DFT results

Ba2N (dibarium nitride) (space group R-3m, No. 166)
functional: DFT-PBE
volume per atom: 35 Å³ per atom
experiment: volume 35.03 Å³/atom (293 K, diffraction)

C3HfNTi3 (space group R3m, No. 160)
functional: LAK
near-Fermi-level density of states (DOS, window half-width ≈ 0.2 eV): 0.155 states/eV per atom

ordered Hf0.5Ti0.5Ge (space group Cmmm, No. 65), +1.5% biaxial strain in the (100) plane
functional: DFT-PBEsol
a-axis length: 3.749 angstrom
cell parameter along the b axis: 4.834 angstrom
lattice parameter c: 7.586 angstrom
mass per unit volume: 8.977 g/cm³
average nearest-neighbor distance: 2.636 angstrom
minimum first-shell distance around Hf: 2.730 angstrom

coloradoite (mercury telluride), +2.4% uniaxial strain along [001]
functional: PBE+D3(BJ)
remark: without LO-TO splitting
ω_max(Γ): 111 cm⁻¹
experiment: HgTe (zinc blende, F-43m): highest zone-centre phonon 116 cm⁻¹ (film, 1.5 K, resonant Raman scattering)

Li3PS4 (lithium thiophosphate) (space group I-42m, No. 121), at 5 GPa
functional: DFT-PBEsol
volume per atom: 17 Å³ per atom

Sc7AlN8 (space group C2/m), +0.5% uniaxial strain along [010]
functional: DFT-PBEsol
distance from N to its farthest first-shell neighbor: 2.278 angstrom
average strain perpendicular to the loading direction: -0.097 %

SSeTe2W2 (space group P3m1, No. 156), at 2 GPa
functional: r2SCAN+rVV10
computed band-gap energy: 0.7 eV

Si2AsP, sheet, -1% biaxial strain in its plane
functional: DFT-PBEsol
conduction band minimum below the vacuum level: 3.9 eV